PBE+D3 predicts that nickel thiophosphate (NiPS3) (C2/m) (remark: D3 may have made this false; in its own antiferromagnetic order) has a net magnetic moment μ of 0.00 μB/atom. r²SCAN with spin-orbit coupling predicts that K2PdSe10 (Pbam) (on the r2SCAN+rVV10 structure) has a calculated smallest direct gap of 1.02 eV. r²SCAN+D4 predicts that weissbergite (TlSbS2) (P-1) has a static relative permittivity of 45.8. In the lab, it shows a static permittivity of 11.891 (300 K). AM05 gives filled skutterudite CeFe4P12 (Im-3) a net magnetic moment μ of 0.00 μB/atom. PBEsol+U predicts that fluorite terbium(IV) oxide (4f electrons in the valence) has a spin magnetic moment μ_S on the terbium atom of 6.34 μB. Experiment gives TbO2 (Fm-3m) an ordered moment of 6.25 μB (for Tb). HSE06+D3 gives zero-dimensional perovskite tetracesium lead hexabromide (R-3c) a formation energy per atom of -1.76 eV per atom. PBE0 predicts that K2CuGa3Se6 (C2/c) has a calculated electronic band gap of 2.96 eV. DFT-PBE predicts that cubic dimagnesium stannide has a K_0 of 41 GPa. As measured, Mg2Sn (Fm-3m) has a bulk modulus of 41.3 GPa (single crystal, from measured single-crystal elastic constants). optB88-vdW predicts that pyrophanite (manganese(II) titanate) (remark: in its own antiferromagnetic order) has a net magnetic moment μ of 0.00 μB/atom. HSEsol predicts that baryte (barium sulphate) has a formation energy per atom of -2.45 eV per atom. When BaSO4 (Pnma) is measured, the formation enthalpy is -1473.2 kJ/mol (298 K). r²SCAN+rVV10 predicts that vanadyl molybdate (VMoO5) (P4/n) has a formation energy per atom of -2.34 eV per atom. B3LYP predicts that palladium thiophosphate (Pd3P2S8) (P-3m1) has a formation energy per atom of -0.43 eV per atom. DFT-PBEsol gives orthorhombic palladium diselenide (remark: the same as without the splitting, since it is a metal in PBEsol) a highest Γ phonon frequency (with NAC) of 196 cm-1. vdW-DF2 gives Bi3(TeO6)(BO3) (P63) a cell volume per atom of 15.2 Å^3/atom. Experiment gives Bi3(TeO6)(BO3) (P63) a volume of 13.97 Å³/atom (293 K, diffraction). revPBE+D3 predicts that Heusler Ni2MnIn (remark: D3 may have made this false) has a net magnetic moment μ of 1.05 μB/atom. When it is measured, the saturation moment per atom is 1.1 μB. OFR2 gives thallium selenide iodide (Tl6SeI4) (P4/mnc) a formation energy per atom of -0.61 eV per atom. Experimentally, it has a formation enthalpy of -609.7 kJ/mol (298 K, EMF).